Simulation summary

According to PBEsol, Fr6Se2IBr (#187) (+2% biaxial strain in the (0001) plane, other dimensions held) (remark: without LO-TO splitting) has a highest zone-center phonon of 137 cm-1. According to SOGGA, SnZrCl6 (R-3) (remark: without LO-TO splitting) has a highest zone-center phonon of 322 cm-1. According to HSE06, MgNiCuZn (#216) (at 7.5 GPa) (remark: without LO-TO splitting) has a highest zone-center phonon of 326 cm-1. According to PBEsol, TiRhCu (#15) (+4.5% biaxial strain in the (010) plane) (remark: without LO-TO splitting) has a highest zone-center phonon of 268 cm-1. According to PBEsol, CaNiSe2 (Cmcm) (remark: without LO-TO splitting) has a highest zone-center phonon of 321 cm-1. According to r2SCAN+rVV10, orthorhombic GeSe (-1.5% biaxial strain in the (001) plane, other dimensions held) (remark: without LO-TO splitting) has a highest zone-center phonon of 238 cm-1. Measurements on unstrained GeSe (gamma, hexagonal layered, P63mc) find a highest zone-centre phonon of 269 cm⁻¹ (Raman spectroscopy). According to HSE06, AgGaSnO4 (#82) (remark: without LO-TO splitting) has a highest zone-center phonon of 788 cm-1. At the PET-MAD-S 1.6 (machine-learned potential) level, GaAl4P2As3 (#44) (remark: without LO-TO splitting) shows a highest zone-center phonon of 452 cm-1. According to PET-OMat-S (machine-learned potential), MoPt2 (#71) (-1.5% uniaxial strain along [100], other dimensions held) (remark: without LO-TO splitting) has a highest zone-center phonon of 186 cm-1. At the PBEsol level, Al3NP2 (#156) (at 5 GPa) (remark: without LO-TO splitting) shows a highest zone-center phonon of 693 cm-1. According to HISS, ScZr2MgN (P4/mmm) (+2.4% biaxial strain in the (001) plane) (remark: without LO-TO splitting) has a highest zone-center phonon of 547 cm-1. According to PET-OMAD-S (machine-learned potential), MgRuPdIn (#216) (remark: without LO-TO splitting) has a highest zone-center phonon of 277 cm-1. According to r²SCAN, CuAu-ordered GaAlN2 (#115) (+1.12% shear strain between [100] and [001]) (remark: without LO-TO splitting) has a highest zone-center phonon of 709 cm-1. At the MACE-MPA-0 (machine-learned potential) level, C15 YIr2 (#227) (remark: without LO-TO splitting) shows a highest zone-center phonon of 219 cm-1. According to PBEsol, ScHf4Ti (#38) (-2.4% biaxial strain in the (100) plane) (remark: without LO-TO splitting) has a highest zone-center phonon of 240 cm-1. According to r2SCAN+rVV10, MoTlOCl4 (#5) (+1.5% biaxial strain in the (100) plane, other dimensions held) (remark: without LO-TO splitting) has a highest zone-center phonon of 902 cm-1. At the vdW-DF-cx level, H2Hg2O3 (#164) (remark: without LO-TO splitting) shows a highest zone-center phonon of 3465 cm-1. According to HSE06, SrPbFeBiO6 (#216) (on the lattice of SrPbFeNbO6) (remark: without LO-TO splitting) has a highest zone-center phonon of 821 cm-1. According to N12, Ga5P4Sb (#119) (remark: without LO-TO splitting) has a highest zone-center phonon of 376 cm-1. According to r2SCAN+D3(BJ), TiO3 (#63) (remark: without LO-TO splitting) has a highest zone-center phonon of 1000 cm-1. According to PET-OMat-S (machine-learned potential), PtGeSi (#44) (remark: without LO-TO splitting) has a highest zone-center phonon of 244 cm-1. At the HISS level, ScNb2Al (#123) (remark: without LO-TO splitting) shows a highest zone-center phonon of 348 cm-1. At the r²SCAN level, MgIrGa (#107) (+1% biaxial strain in the (001) plane) (remark: without LO-TO splitting) shows a highest zone-center phonon of 325 cm-1. According to HSE06, orthorhombic WP (-1% biaxial strain in the (010) plane) (remark: without LO-TO splitting) has a highest zone-center phonon of 451 cm-1. At the HSE06 level, MgCd2Se3 (#36) (remark: without LO-TO splitting) shows a highest zone-center phonon of 277 cm-1. According to r²SCAN, Ba2CuO2F2 (I4/mmm) (+3.6% shear strain between [110] and [001]) (remark: without LO-TO splitting) has a highest zone-center phonon of 530 cm-1. At the HSE06 level, CaWO4 (I41/a) (+1.5% uniaxial strain along [001]) (remark: without LO-TO splitting) shows a highest zone-center phonon of 948 cm-1. As measured, unstrained CaWO4 (scheelite, I41/a) has a highest zone-centre phonon of 912 cm⁻¹ (single crystal, Raman, Ag mode). According to PBEsol, TaNb2HfN4 (#25) (remark: without LO-TO splitting) has a highest zone-center phonon of 574 cm-1. According to PBEsol, RuNi3Ge2 (#99) (remark: without LO-TO splitting) has a highest zone-center phonon of 315 cm-1. According to PBEsol, ScBiO4 (#15) (remark: without LO-TO splitting) has a highest zone-center phonon of 628 cm-1. According to PET-OMat-S (machine-learned potential), BaAgAuGa2 (Imm2) (remark: without LO-TO splitting) has a highest zone-center phonon of 170 cm-1. According to PBEsol, Sr2InO3H (#107) (remark: without LO-TO splitting) has a highest zone-center phonon of 999 cm-1.